Calculated properties

Formula & Symmetry & Case & Theory & Remark & Result & lab value \\
\hline
Ti2Ni3Cu3 & R32 & - & HSE & doubtful: it includes the strain energy of another functional's geometry & formation energy from the elements -0.22 eV/atom & - \\
Ag2AuIn4 & C2/m & - & SevenNet-l3i5 (machine-learned potential) & doubtful: it relaxed to a cell whose proportions differ from the given one's by over 8% & V/N 24.3 Å³ per atom & - \\
BaLiP & P63/mmc & - & HSE & - & calculated minimum direct band gap 1.690 eV & - \\
Co6Cu & C2/m & - & EAM (force field) & - & frequency of the lowest Γ-point optical mode (negative values denote imaginary frequencies) 116.4 cm-1 & - \\
IrCu5Al & R3m & - & r²SCAN & doubtful & density of states within about 0.2 eV of the Fermi energy 0.427 states/eV per atom & - \\
NaSn2As2 & R-3m & -1.5% uniaxial strain along [1-100] & PET-MAD-S 1.6 (machine-learned potential) & - & strain-induced change in total energy 1.420 meV atom⁻¹; uniaxial normal stress (compression negative) -1.180 GPa & - \\
MgVF6 & P4/mmm & P4/mmm order with 33% unlike pairs & CHGNet 0.3.0 (machine-learned potential) & - & relative energy E_rel (reference: Fm-3m ordering) 125.0 meV atom⁻¹ & - \\
CuAu2Sn4 & C2/m & - & r²SCAN & - & formation energy from the elements -0.08 eV/atom & - \\
Cs6TeSO8F2 & F-43m & -1.5% biaxial strain in the (111) plane & HSE & - & calculated band gap 4.19 eV & - \\
Hf5Al3 & I4/mcm & - & LDA & - & density of states within about 0.4 eV of the Fermi energy 1.022 states/eV per atom & - \\
ordered Ge0.125Si0.875 & P-4m2 & - & r²SCAN & - & frequency of the lowest Γ-point optical mode (negative values denote imaginary frequencies) 105.2 cm-1 & - \\
beta-V2O5 & - & - & B3PW91 & - & calculated minimum direct band gap 3.437 eV & V2O5 (Pmmn): smallest direct gap 2.3 eV (powder, diffuse reflectance) \\
CoFe6Ni7 & P4/mmm & - & BEEF-vdW & - & density of states within about 0.4 eV of the Fermi energy 0.797 states/eV per atom; spin polarisation near the Fermi level -45.67 %; largest single-site spin moment (m_max) 2.585 μB & - \\
Ag2LiSbSe4 & I-42m & - & PET-OMAD-S+D3(BJ) (machine-learned potential) & - & formation energy from the elements -0.20 eV/atom & - \\
C8H6Te2 & P21/c & - & r²SCAN & - & calculated band gap 2.27 eV & - \\
Ag2HgSiSeTe3 & Cm & - & LDA & - & formation energy from the elements -0.04 eV/atom & - \\
Hf7AlN2 & Fm-3m & - & r²SCAN & - & calculated band gap 0.00 eV & - \\
MgSnP2O8 & C2/m & -1% biaxial strain in the (010) plane & r²SCAN & - & length of lattice vector a 7.829 Å; unit-cell parameter b 5.284 Å; unit-cell parameter c 6.474 Å; D_calc 4.130 g/cm³; ⟨d_NN⟩ 1.602 Å; minimum distance from Mg to its nearest neighbors 1.953 Å & - \\
SiCl4 & I-43m & - & MACE-MPA-0+D3(BJ) (machine-learned potential) & - & V/N 35.6 Å³ per atom & - \\
SnF4 & C2/c & - & r2SCAN+D3(BJ) & doubtful & V/N 10.9 Å³ per atom & SnF4 (I4/mmm): volume 13.01 Å³/atom (diffraction) \\
HfPdAgAl & P42/mmc & - & optB86b-vdW & doubtful: it includes the strain energy of another functional's geometry & relative energy E_rel (reference: F-43m ordering) 7.626 meV atom⁻¹ & - \\
InGaAl4Se6 & Cm & +3.38% shear strain between [010] and [001] & HSE06+D3 & - & calculated band gap 2.39 eV & - \\
Ba2RuZnN & P4/mmm & - & HSE & - & bulk elastic modulus 59 GPa & - \\
ordered Sr2Zn0.5Cd0.5Ge2OS6 & P-4 & - & HSE & - & electron band mass 0.28 m₀ & - \\